Calculated properties

Q: What does DFT-LDA give for Rb3SbSeTe3 (R3m)?
A: The volume is 36.7 A^3/atom.

Experiment gives SO2 (Aea2) a volume of 18.45 Å³/atom (143 K, diffraction).
Task: estimate the GGA-PBEsol result for SO2 (Fdd2).
Answer: volume 20.6 A^3/atom

In experiments on Fe2Ba2OSe2F2 (I4/mmm), the volume is 19.08 Å³/atom (293 K, diffraction).
Q: What does CHGNet 0.3.0 (machine-learned potential) give for Fe2Ba2OSe2F2 (I4/mmm)?
A: The volume is 20.1 A^3/atom.

Task: estimate the EAM (force field) result for CuPd2Co2 (I4mm).
Answer: volume 12.9 A^3/atom

Task: estimate the rev-vdW-DF2 result for ordered Ga2SSe1.5Te0.5 (Pm).
Answer: volume 23.1 A^3/atom

Experiment gives C10H6N4O4 (Fmmm) at ambient pressure a volume of 9.86 Å³/atom (293 K, diffraction).
Task: estimate the vdW-DF3-opt1 result for C10H6N4O4 (Fmmm) (at 1.5 GPa).
Answer: volume 8.7 A^3/atom

Q: What does PET-OMat-S (machine-learned potential) give for MoNb8 (I4/mmm)?
A: The volume is 18.0 A^3/atom.

Q: What does r²SCAN give for Ni4PdCo (Pm)?
A: The volume is 11.4 A^3/atom.

Q: What does HSE give for AlGaCuPt (F-43m)?
A: The volume is 14.0 A^3/atom.

Task: estimate the PET-OMAD-S+D3(BJ) (machine-learned potential) result for Zn3BeTe4 (I-42m).
Answer: volume 25.4 A^3/atom

Q: What does PET-OMat-S (machine-learned potential) give for In9AgNi5 (P31m)?
A: The volume is 18.9 A^3/atom.

Task: estimate the r²SCAN+rVV10 result for Mo3WS12 (Cm).
Answer: volume 24.0 A^3/atom

Task: estimate the SevenNet-l3i5 (machine-learned potential) result for RbYIn2Br6 (R3).
Answer: volume 42.6 A^3/atom

Q: What does GGA-PBEsol give for chalcopyrite CdGeAs2?
A: The volume is 25.0 A^3/atom.

Task: estimate the PET-MAD-S 1.6 (machine-learned potential) result for Mo2V7 (C2/m) ((100) biaxial strain, ε = +1.5%).
Answer: volume 14.2 A^3/atom

Measurements on C52H32N6 (P-1) find a volume of 10.63 Å³/atom (295 K, diffraction).
Task: estimate the HSE06+D3 result for C52H32N6 (P-1).
Answer: volume 10.3 A^3/atom

In the lab, WOF4 (C2/m) shows a volume of 14.86 Å³/atom (diffraction).
Q: What does BEEF-vdW give for WOF4 (C2/c)?
A: The volume is 16.2 A^3/atom.

Q: What does SevenNet-l3i5 (machine-learned potential) give for PtSnO4 (Cmmm) ((100) biaxial strain, ε = +0.75%)?
A: The volume is 12.2 A^3/atom.

Task: estimate the GGA-PBEsol result for Al2Co3 (R-3m).
Answer: volume 12.3 A^3/atom

Task: estimate the r²SCAN result for Al5CuIrMo (P3m1).
Answer: volume 15.1 A^3/atom

Experimentally, CdTe (F-43m) has a volume of 34.01 Å³/atom (diffraction).
Q: What does r²SCAN+rVV10 give for hexagonal CdTe?
A: The volume is 34.8 A^3/atom.

Q: What does GGA-PBEsol give for In5N3PAs (R3m)?
A: The volume is 19.5 A^3/atom.

Task: estimate the r²SCAN result for PtV3B4 (Pmmm).
Answer: volume 9.4 A^3/atom

Task: estimate the PET-OMat-S (machine-learned potential) result for Mo2NbSiC4 (P3m1) (P3m1 atomic arrangement with 20% mixed pairs).
Answer: volume 12.6 A^3/atom